Simulation summary

r²SCAN gives a neutral Ga-on-Al antisite (Ga(Al)) (site 3 of 3) in Al3 As7 Ga2 In2 in Cm (calculated in a cell of 56 atoms) a mean outward NN displacement Δr around the defect of 0.004 angstrom and a largest host-atom relaxation distance of 0.004 angstrom.
WC gives BaSrZrMnO6 in F-43m (remark: not the ground state; doubtful: it includes the strain energy of another functional's geometry) a formation energy referenced to the Fm-3m phases of Sr2ZrMnO6 and Ba2ZrMnO6 of 5.035 meV/atom.
r2SCAN+rVV10 gives Ag1 Hf1 Zr4 in P4/mmm a ΔEf of 0.0 eV per atom.
HSE06 predicts that the (100) surface of Ag1 Mg1 Sr1 in P4/nmm (9.1 Å thick layer) has a density of states N(E) averaged over approximately EF ± 0.2 eV of 0.456 states/eV per atom.
MS0 gives a Co substitutional on Ru (Co(Ru)) in La1 Pd1 Ru1 Y1 in F-43m (site fraction 1/8) a density of states N(E) averaged over approximately EF ± 0.4 eV of 0.522 states/eV per atom.
rev-vdW-DF2 gives Hf1 S8 Sn1 Ti2 in P2/m a density of states N(E) averaged over approximately EF ± 0.4 eV of 0.172 states/eV per atom.
LDA predicts that the (100) surface of Se2 Te1 Zn3 in I-4m2 (4.1 Å thick layer) has an electron affinity χ of 3.5 eV.
BLYP predicts that a La substitutional on Ca (La(Ca)) in Ca6 Ir1 Sr2 in Fm-3m (site fraction 1/24) has a density of states N(E) averaged over approximately EF ± 0.4 eV of 0.799 states/eV per atom.
rev-vdW-DF2 predicts that a Cd substitutional on Ga (Cd(Ga)) in Ag1 Ga1 P2 Se6 in P-31c (site fraction 1/4) has a computed HOMO-LUMO energy gap ΔEHL of 0.000 eV.
rev-vdW-DF2 gives a neutral interstitial H atom (H(i)) in Al3 Au2 Hf2 Rh1 Zr1 in Amm2 (36-atom cell, chemical potentials of the pure elements) (remark: doubtful: it includes the strain energy of another functional's geometry) an E_form of 0.1 eV.
PBEsol gives the (001) surface of Ge1 Se3 Sr1 in C2/m (9.4 Å thick layer) a surface formation energy of 0.2 J m⁻².
HSE06 gives the (110) surface of Pd2InAl in P4/mmm (13.0 Å film) a computed E_gap of 0.0 eV.
HSE06 predicts that the (010) surface of ScVO4 in P2/c (15.6 Å film) has a computed E_gap of 3.8 eV. Experimentally, bulk ScVO4 (I41/amd) has an optical gap of 3.49 eV (77 K, lowest band of the luminescence excitation spectrum).
PBEsol gives UAuSb2 in P4/nmm an a of 4.346 angstrom and a cell length c of 9.647 angstrom. In experiments on it, a = 4.375, c = 9.831 Å.
rVV10 predicts that As1 P1 S1 Te2 in C2/m has a V/N of 26 Å³ per atom.
HSE06 gives Zn substituting for Ga in ZrGaAl2 in I4/mmm (1 in 9) a density of states N(E) averaged over approximately EF ± 0.4 eV of 0.274 states/eV per atom.